Simulation summary

compound, symmetry, system, theory, remark, result, experimental value
Sc4Zn3Si, R-3m, "neutral Si-on-Zn antisite (next to 8 Sc and 6 Zn), 32-atom cell", HSE06, -, DOS near EF (about ±0.4 eV) 0.441 states/eV per atom, -
trigonal Zn₂MgO₃, P3m1, "lithium replacing zinc (site 4 of 4), on 1 of 16 sublattice sites", r²SCAN, -, substitution energy 0.92 eV, -
Ir2CoNiAl4, P4/mmm, -, PBEsol+DMFT, -, maximum dynamically screened moment of a d shell in the paramagnetic state 0.362 μ_B; largest instantaneous d-shell magnetic moment 1.361 μ_B, -
monoclinic Hf₃S₃Se₂Te, Cm, "ultrathin sheet, 1-layer slab", HSE06+D3, -, ⟨dNN⟩ 2.590 angstrom; thickness d from the bottommost to the topmost atom 3.440 angstrom; unit-cell parameter a 3.718 angstrom; lattice parameter b 19.28 angstrom, -
hexagonal CuY₃Mg₃Si₂, P6̄2m, "hafnium replacing yttrium, on 1 of 9 sublattice sites", PBEsol, -, DOS near EF (about ±0.4 eV) 0.430 states/eV per atom, -
tetragonal FeK₂GeTe₄, I4̄2m, "neutral iron monovacancy, relative to the pure elements, supercell of 32 atoms", HSE06, doubtful: it includes the strain energy of another functional's geometry, ΔEf 0.99 eV, -
LaYPd6, P4/mmm, "Ta substituting for Y, 1 in 4", SOGGA, -, DOS near EF (about ±0.4 eV) 0.320 states/eV per atom, -
rhombohedral NiAgK₂Br₆, R3̄, -, PBEsol+DMFT, -, maximum dynamically screened moment of a d shell in the paramagnetic state 1.064 μ_B; largest instantaneous d-shell magnetic moment 1.554 μ_B; quasiparticle mass enhancement factor m*/mb 3.823, -
hexagonal SnSc₃N₂, P6₃/mmc, "carbon replacing nitrogen, on 1 of 12 sublattice sites", SG4, -, DOS near EF (about ±0.4 eV) 0.266 states/eV per atom, -
tetragonal SnYSe₂O, P4/nmm, -, LDA, -, DOS near EF (about ±0.4 eV) 0.215 states/eV per atom, -
rhombohedral RhKF₆, R3̄, -, HSE12s, -, calculated bandgap 2.47 eV, -
trigonal NbTa₅C₆, P3̄m1, -, r²SCAN, -, DOS near EF (about ±0.4 eV) 0.289 states/eV per atom, -
rhombohedral LaMg₈Sb₆, R3̄, -, optB86b-vdW, -, DOS near EF (about ±0.4 eV) 0.228 states/eV per atom, -
monoclinic Zn₂Cd₃MgO₆, Pm, "neutral cadmium monovacancy (site 3 of 3), cell size N_atoms = 24", HISS, -, calculated E_LUMO − E_HOMO 1.646 eV; net spin magnetic moment per cell 2 μ_B; maximum site-projected spin moment 0.729 μ_B, -
tetragonal ordered In₀.₃₇₅Ga₀.₆₂₅Sb, P4̄m2, "neutral indium monovacancy (site 2 of 2), relative to the pure elements, supercell of 32 atoms", r2SCAN+D3(BJ)-ATM, doubtful, ΔEf 1.98 eV, -
trigonal Ga₆P₅Sb, P3m1, "silicon replacing gallium (site 3 of 6), on 1 of 18 sublattice sites", SOGGA, -, substitution energy 1.14 eV, -
B2 IrSc, -, "(110) surface, slab thickness = 11.3 Å", LDA, doubtful: it includes the strain energy of another functional's geometry, surface formation energy 2.30 J m⁻², -
tetragonal Ag₄CaP₂, P4₂/mnm, "(001) surface, slab thickness = 4.1 Å", optB88-vdW, doubtful: it includes the strain energy of another functional's geometry, surface formation energy 0.94 J m⁻², -
Au, Fm-3m, "Ir substituting for Au, 1 in 27", PBEsol, doubtful, DOS near EF (about ±0.4 eV) 0.305 states/eV per atom, -
C40 MoSi₂, -, "gallium replacing molybdenum, on 1 of 9 sublattice sites", r²SCAN, -, unit-cell parameter a 4.616 angstrom; c-axis length 6.564 angstrom; average of the 10 shortest interatomic distances from the doping site 2.657 angstrom; per-atom volume change ΔV/V0 1.535 %, -
Si, Ia-3, "Ti substituting for Si, 1 in 64", HSE06, "doubtful: the k-mesh, or the interpolation on it, may be too coarse", calculated largest gap near EF 0.354 eV; calculated E_LUMO − E_HOMO 0.354 eV, undoped Si (Ia-3): band gap 0.03 eV (far-infrared transmission)
orthorhombic Sr₃NaSb₂H, Immm, "(010) surface, slab thickness = 12.2 Å", PBEsol, -, IP 2.48 eV, -
monoclinic YO₂, C2/m, "(010) surface, slab thickness = 9.3 Å", r²SCAN, -, E_vac − E_CBM 0.99 eV, -
trigonal TiCr₄Se₈, P3̄m1, "bismuth replacing selenium (4-fold site), on 1 of 16 sublattice sites", r²SCAN, -, substitution energy 1.83 eV, -
trigonal GaIn₅As₃Sb₃, P3m1, "neutral indium monovacancy (site 5 of 5), relative to the pure elements, supercell of 36 atoms", r²SCAN, doubtful, ΔEf 2.65 eV, -
Co4Ni, Immm, "(001) surface, 6.1 Å film", PBEsol+SOC, -, surface formation energy 2.91 J m⁻², -
trigonal Hf₂ScBa₃O₉, P3̄m1, "neutral hafnium monovacancy, cell size N_atoms = 30", PBEsol, -, DOS near EF (about ±0.4 eV) 0.943 states/eV per atom, -
Ca3Al2Si2, Immm, "(010) surface, 11.1 Å film", PBEsol, -, surface formation energy 1.00 J m⁻², -
tetragonal InRh₂Zr₂, P4/mbm, -, PET-OMat-S (machine-learned potential), -, V/N 19.0 A^3/atom, -
orthorhombic Pd₆Sc₃Lu₂Y, Immm, -, HSE06, -, ΔHf -1.03 eV/atom, -
tetragonal MnK₂Cl₄Br₂, I4/mmm, "(101) surface, slab thickness = 22.6 Å", r²SCAN, -, maximum site-projected spin moment 3.070 μ_B, -
monoclinic InCu₅Au₆, P2/m, "(001) surface, slab thickness = 19.9 Å", PBEsol, -, DOS near EF (about ±0.2 eV) 0.324 states/eV per atom, -